Computed values

Within HSE06@PBE, neutral arsenic on the gallium site (As_Ga) (next to 3 As and 1 P) in CuPt-ordered Ga2PAs (28-atom cell) is found to have a theoretical widest gap near the Fermi level of 0.673 eV and a theoretical gap between filled and empty levels of 0.499 eV. Experiment gives undoped Ga2PAs (alloy, F-43m) a band gap of 2.0 eV (300 K).
Pb8SSe3Te4 in C2/m was studied in PBEsol, where its theoretical widest gap near the Fermi level equals 0.399 eV and its theoretical gap between filled and empty levels equals 0.399 eV.
A neutral zinc self-interstitial (Zn_i) in Zn2SSe in #115 (32-atom cell) was studied in PBE, where its theoretical widest gap near the Fermi level equals 0.962 eV and its theoretical gap between filled and empty levels equals 0.000 eV.
Within B3LYP, substitutional zinc on the cadmium site (Zn_Cd) (site 3 of 6) in Cd6S3SeTe2 in #156 (1 in 18) is found to have a theoretical widest gap near the Fermi level of 0.966 eV and a theoretical gap between filled and empty levels of 0.966 eV.
Substitutional vanadium on the hafnium site in HfGeO4 in #15 (1 in 4) was studied in B3LYP (remark: doubtful), where its theoretical widest gap near the Fermi level equals 3.108 eV and its net spin moment of the cell equals 1 μB.
Within HSEsol, a neutral missing aluminum atom (V_Al) (6-fold site) in spinel Al5CuS8 (28-atom cell) (remark: doubtful: the moment doesn't fit the electron count, so bands are partly filled on this k-mesh) is found to have a theoretical widest gap near the Fermi level of 1.649 eV, a theoretical gap between filled and empty levels of 0.000 eV, a net spin moment of the cell of 1.5 μB and a largest spin moment on one atom of 0.323 μB.
Ga3InCu4O8 in #10 was studied in r2SCAN, where its theoretical widest gap near the Fermi level equals 1.049 eV and its theoretical gap between filled and empty levels equals 1.049 eV.
Sb substituting for Si (site 4 of 5) in TiSiC2 in Cm (20% Sb) was studied in HSE03, where its theoretical widest gap near the Fermi level equals 0.894 eV and its theoretical gap between filled and empty levels equals 0.000 eV.
A sheet of Bi3SbSeSTe4 was studied in HSE06, where its theoretical widest gap near the Fermi level equals 1.313 eV and its theoretical gap between filled and empty levels equals 1.313 eV.
SnPb2O4 in #135 was studied in PBE, where its theoretical widest gap near the Fermi level equals 2.067 eV and its theoretical gap between filled and empty levels equals 2.067 eV.
W2Mo2S5Se3 in P3m1 was studied in HSE06@PBE, where its theoretical widest gap near the Fermi level equals 0.776 eV and its theoretical gap between filled and empty levels equals 0.776 eV.
A neutral missing zinc atom (V_Zn) (site 1 of 3) in Zn3CdS4 in #156 (32-atom cell) was studied in PBE (remark: doubtful: the moment doesn't fit the electron count, so bands are partly filled on this k-mesh), where its theoretical widest gap near the Fermi level equals 1.464 eV and its theoretical gap between filled and empty levels equals 0.000 eV. Measurements on Cd0.25Zn0.75S (alloy, P63mc) find a band gap of 3.2 eV (film, optical absorption).
Within HSE06@PBE, a neutral missing germanium atom (V_Ge) in GeSiN2O in #8 (30-atom cell) is found to have a theoretical widest gap near the Fermi level of 2.595 eV, a theoretical gap between filled and empty levels of 0.788 eV, a net spin moment of the cell of 4 μB and a largest spin moment on one atom of 0.394 μB.
A neutral potassium self-interstitial (K_i) in K5Cl4I in #12 (30-atom cell) was studied in PBEsol+D3(BJ) (remark: doubtful: the moment doesn't fit the electron count, so bands are partly filled on this k-mesh), where its theoretical widest gap near the Fermi level equals 3.154 eV and its theoretical gap between filled and empty levels equals 0.000 eV.
SnSSe in C2/m was studied in rVV10, where its theoretical widest gap near the Fermi level equals 0.595 eV and its theoretical gap between filled and empty levels equals 0.595 eV. Experiment gives SnSSe (alloy, P-3m1) a band gap of 1.59 eV (nanostructure, diffuse reflectance).
ZnTe in #160 (under +2% of biaxial strain in the (111) plane) was studied in PBE0, where its theoretical widest gap near the Fermi level equals 2.354 eV and its theoretical gap between filled and empty levels equals 2.354 eV. In the lab, unstrained ZnTe (phase not stated) shows a band gap of 2.26 eV (300 K, direct; zincblende and wurtzite not distinguished).
Substitutional arsenic on the selenium site (As_Se) (site 2 of 2) in Al4TeSe2S in #156 (1 in 8) was studied in PBEsol+D3 (remark: doubtful), where its theoretical widest gap near the Fermi level equals 0.589 eV.
Within PBE0, Ga5AlAs6 in P3m1 is found to have a theoretical widest gap near the Fermi level of 2.080 eV and a theoretical gap between filled and empty levels of 2.080 eV.
WMnO4 in #13 was studied in PBEsol+U, where its theoretical widest gap near the Fermi level equals 1.527 eV and its theoretical gap between filled and empty levels equals 1.527 eV.
MgZnSnSe4 in I-4 was studied in PBEsol, where its theoretical widest gap near the Fermi level equals 1.195 eV and its theoretical gap between filled and empty levels equals 1.195 eV.
A nanosheet of GaTe was studied in PBE, where its theoretical widest gap near the Fermi level equals 1.437 eV and its theoretical gap between filled and empty levels equals 1.437 eV.
Within LDA, SiGe in P1 is found to have a theoretical widest gap near the Fermi level of 0.432 eV and a theoretical gap between filled and empty levels of 0.432 eV. As measured, Si0.5Ge0.5 (alloy, amorphous) has an optical gap of 1.43 eV (film, hydrogenated a-Si,Ge:H, about 50 at.% Ge, magnetron sputtered, Tauc plot).
Within PBEsol, Cd3ZnSe3Te in P3m1 is found to have a theoretical widest gap near the Fermi level of 0.481 eV and a theoretical gap between filled and empty levels of 0.481 eV.
Within HSE06@PBE, In2Al2P3As in Amm2 is found to have a theoretical widest gap near the Fermi level of 1.924 eV and a theoretical gap between filled and empty levels of 1.924 eV.
Within HSE06@PBE, neutral silicon on the germanium site (Si_Ge) in GeSi2O6 in #5 (36-atom cell) is found to have a theoretical widest gap near the Fermi level of 6.848 eV and a theoretical gap between filled and empty levels of 6.848 eV.
Substitutional antimony on the platinum site (Sb_Pt) (site 1 of 3) in a sheet of Pt4SSe7 (1 in 8) was studied in PBEsol, where its theoretical widest gap near the Fermi level equals 1.123 eV and its theoretical gap between filled and empty levels equals 0.000 eV.
Al6GaP7 in #8 was studied in r2SCAN, where its theoretical widest gap near the Fermi level equals 1.827 eV and its theoretical gap between filled and empty levels equals 1.827 eV.
Within r2SCAN+D3(BJ), Si12CN15 in #174 is found to have a theoretical widest gap near the Fermi level of 2.572 eV and a theoretical gap between filled and empty levels of 1.181 eV.
A neutral As vacancy in wurtzite AlAs in P63mc (48-atom cell) was studied in PBE, where its theoretical widest gap near the Fermi level equals 0.940 eV and its theoretical gap between filled and empty levels equals 0.089 eV. Experimentally, undoped AlAs (zincblende, F-43m) has a band gap of 2.15 eV (298 K).
Sc2Ge2Te5 in #164 was studied in HSE06, where its theoretical widest gap near the Fermi level equals 1.026 eV and its theoretical gap between filled and empty levels equals 1.026 eV.
A neutral missing cadmium atom (V_Cd) in Zn2CdS2Se in #119 (30-atom cell) was studied in LDA, where its theoretical widest gap near the Fermi level equals 1.440 eV and its theoretical gap between filled and empty levels equals 0.000 eV.
Ga4Al3Sb7 in Cm was studied in B3LYP, where its theoretical widest gap near the Fermi level equals 1.693 eV and its theoretical gap between filled and empty levels equals 1.693 eV.